First-principles data

wurtzite GaAs / PBE+D3(BJ) (remark: without LO-TO splitting) / top optical phonon: 269 cm-1; vs measured: GaAs (P63mc): highest zone-centre phonon = 267 cm⁻¹ (nanostructure, Raman scattering at room temperature)
L10 NiFe in P4/mmm / DFT (PBEsol) (remark: without LO-TO splitting) / top optical phonon: 300 cm-1
Li2CSe3 in P6_3/mcm / MACE-MPA-0 (machine-learned potential) (remark: doubtful: it relaxed to a cell whose proportions differ from the given one's by over 8%; without LO-TO splitting) / top optical phonon: 695 cm-1
NaAgSe in P4/nmm / DFT (r2SCAN) (remark: doubtful; without LO-TO splitting) / top optical phonon: 172 cm-1
BP in F-43m, on the lattice of BAs / DFT (r2SCAN) (remark: without LO-TO splitting) / top optical phonon: 695 cm-1; vs measured: unstrained BP (zinc blende, F-43m): highest zone-centre phonon = 794 cm⁻¹ (300 K, Raman scattering)
HfGeO4 in P-4m2 / DFT (r2SCAN) (remark: without LO-TO splitting) / top optical phonon: 751 cm-1
Zn2BiBr in R3m / PBE+D3(BJ) (remark: without LO-TO splitting) / top optical phonon: 196 cm-1
ZrP2S6 in Fdd2 / PET-MAD-S 1.6 (machine-learned potential) (remark: without LO-TO splitting) / top optical phonon: 592 cm-1
Sb2Te3 in R-3m / PBEsol+D3(BJ) (remark: without LO-TO splitting) / top optical phonon: 175 cm-1; vs measured: highest zone-centre phonon = 166.4 cm⁻¹ (Raman)
RuCoIrSi6 in I4mm / MACE-MPA-0 (machine-learned potential) (remark: without LO-TO splitting) / top optical phonon: 345 cm-1
HfTaGe2 in P4/mmm / DFT (r2SCAN) (remark: without LO-TO splitting) / top optical phonon: 256 cm-1
CuAlO2 in P4mm / DFT (PBEsol) (remark: without LO-TO splitting) / top optical phonon: 830 cm-1; vs measured: CuAlO2 (delafossite, R-3m): highest zone-centre phonon = 767 cm⁻¹ (powder, Raman spectroscopy)
CsCl-type CaCd / MACE-MPA-0 (machine-learned potential) (remark: without LO-TO splitting) / top optical phonon: 131 cm-1
CdSnN2 in P-4m2 / PBE+D3 (remark: without LO-TO splitting) / top optical phonon: 544 cm-1
IrO2 in P4_2/mnm, -2% uniaxial strain parallel to [001] / DFT (r2SCAN) (remark: without LO-TO splitting) / top optical phonon: 754 cm-1; vs measured: unstrained IrO2 (rutile, P42/mnm): highest zone-centre phonon = 752 cm⁻¹ (A1g, highest of Raman-active modes only, Raman scattering)
A15 V3Si in Pm-3n / DFT (r2SCAN) (remark: without LO-TO splitting) / top optical phonon: 350 cm-1
H2CuSiO4 in Pm / MACE-MPA-0 (machine-learned potential) (remark: without LO-TO splitting) / top optical phonon: 2691 cm-1
CoRu2Si6 in P-3m1 / PET-OMat-S (machine-learned potential) (remark: without LO-TO splitting) / top optical phonon: 339 cm-1
BaGe2O5 in P-1 / SevenNet-0 (machine-learned potential) (remark: without LO-TO splitting) / top optical phonon: 734 cm-1
WS2, nanosheet, biaxially strained in plane by +3% / GFN1-xTB (tight binding) (remark: without LO-TO splitting) / top optical phonon: 429 cm-1
γ-Ge3N4 in Fd-3m / DFT (PBEsol) (remark: without LO-TO splitting) / top optical phonon: 826 cm-1; vs measured: highest zone-centre phonon = 856 cm⁻¹ (powder, Raman spectroscopy)
Ca2GeO4 in P21/c / MACE-MPA-0 (machine-learned potential) (remark: without LO-TO splitting) / top optical phonon: 735 cm-1
BaB6 in Pm-3m, +3% biaxial strain in the (111) plane, other dimensions held / AM05 (remark: without LO-TO splitting) / top optical phonon: 1044 cm-1
TiSeTe, nanosheet / DFT (LDA) (remark: without LO-TO splitting) / top optical phonon: 322 cm-1
Cd2BiAsS6 in P-31m / PET-OMat-S (machine-learned potential) (remark: without LO-TO splitting) / top optical phonon: 310 cm-1
Sc2InBN4 in Cmmm / PET-OMat-S (machine-learned potential) (remark: without LO-TO splitting) / top optical phonon: 680 cm-1
LiAu2H6 in P321 / PET-OMat-S (machine-learned potential) (remark: without LO-TO splitting) / top optical phonon: 1279 cm-1
Al4As3P in P-43m / GFN1-xTB (tight binding) (remark: without LO-TO splitting) / top optical phonon: 386 cm-1
Ta5As6 in P6_3/mcm / PET-OMAD-S (machine-learned potential) (remark: without LO-TO splitting) / top optical phonon: 268 cm-1
HgMnS2 in P3m1 / MACE-MPA-0 (machine-learned potential) (remark: without LO-TO splitting) / top optical phonon: 266 cm-1
Ba2LaCo3O7 in Pmmm / PET-OMat-S (machine-learned potential) (remark: without LO-TO splitting) / top optical phonon: 588 cm-1
HfZrMo4 in F-43m / DFT (PBEsol) (remark: without LO-TO splitting) / top optical phonon: 338 cm-1